Simulation summary

Crystal	Symmetry	Case	lab value	Theory	Atomic volume [Å3/atom]
SiGeO4	P21	-1.5% biaxial strain in the (001) plane	-	PBE	15.7
trigonal AlN₃ScY	P3m1	-	-	PET-OMat-S+D3(BJ) (machine-learned potential)	11.2
CaZnO2	R3m	-	-	PBEsol	14.5
HfZr2TiN4	Pmm2	-	-	PET-OMat-S (machine-learned potential)	11.4
β-Fe2PO5	I41/amd	-0.8% uniaxial strain along [001]	unstrained Fe2PO5 (I41/amd): volume 11.13 Å³/atom (17 K, diffraction)	r²SCAN	11.1
EuAg5	P6/mmm	+0.5% biaxial strain in the (0001) plane	unstrained EuAg5 (P6/mmm): volume 21.17 Å³/atom (diffraction)	PBE	21.9
HfNbC2	P-6m2	-	-	MACE-MPA-0 (machine-learned potential)	12.2
monoclinic silica	C2	uniaxial strain ε = -2% along [010]	unstrained SiO2 (P3221): volume 12.55 Å³/atom (diffraction)	optB88-vdW	16.9
cubic europium(II) hydride	Fm3̄m	-	EuH2 (Pnma): volume 14.20 Å³/atom (diffraction)	r²SCAN	14.5
trigonal lithium hexafluoromanganate(IV)	P3̄m1	(0001) in-plane biaxial strain of +1%	unstrained Li2MnF6 (P-3m1): volume 10.44 Å³/atom (diffraction)	PBEsol	10.3
rhombohedral C₅TaTi₄	R3̄m	-	-	PBEsol	10.1
CdHgS2	P3m1	-2% uniaxial strain along [0001]	-	PBE	26.5
trigonal lanthanum yttrium oxide	P3m1	(101̄0) in-plane biaxial strain of +1.5%	-	WC	14.9
tetragonal HfO₆Sr₂Ti	I4/m	(001) in-plane biaxial strain of -1.5%	-	PBEsol	12.4
Ag3Bi	P-6m2	-	-	LDA	19.6
CoNi3Sn4	P2/m	-	-	MACE-MPA-0 (machine-learned potential)	17.5
Ca2Zn3Si	R-3m	-	-	PBE	19.7
monoclinic MoO₆W	P2₁	uniaxial strain ε = +3% along [100]	-	SevenNet-l3i5 (machine-learned potential)	14.7
rock-salt zirconium carbide	Fm3̄m	-	volume 12.98 Å³/atom (298 K, diffraction)	PBEsol	12.7
orthorhombic Cd₃SeTe₂	Imm2	-	-	PET-MAD-S 1.6 (machine-learned potential)	33.0
tetragonal yttrium nitride	P4/nmm	-	YN (Fm-3m): volume 14.50 Å³/atom (diffraction)	PBEsol	15.0
trigonal S₄SeTeZn₆	P3m1	-	-	Stillinger-Weber (force field)	22.0
simple cubic bismuth	Pm3̄m	-	Bi (R-3m): volume 35.38 Å³/atom (diffraction)	r²SCAN	34.5
cubic strontium titanate	-	-	volume 11.85 Å³/atom (diffraction)	PBEsol	11.8
trigonal C₂SiZr	P3m1	-	-	PET-OMat-S (machine-learned potential)	13.5
hexagonal vanadium nitride	P6₃/mmc	(0001) in-plane biaxial strain of -1%	unstrained VN (Fm-3m): volume 8.79 Å³/atom (diffraction)	PBEsol	8.3
zinc-blende indium bismuthide	-	-	InBi (P4/nmm): volume 29.88 Å³/atom (diffraction)	PET-OMat-S (machine-learned potential)	40.4
tetragonal O₆Pb₂SnTi	P4mm	-	-	MACE-MPA-0+D3(BJ) (machine-learned potential)	13.4
β-lithium aluminide	-	-	-	PBEsol	16.0
rhombohedral GaInO₆Sc₂	R3	(0001) in-plane biaxial strain of +0.5%	-	PBEsol	11.5
gallium antimonide	-	-	-	PBE	30.3
cubic InLi₂Mg	Fm3̄m	-	-	PBE	19.1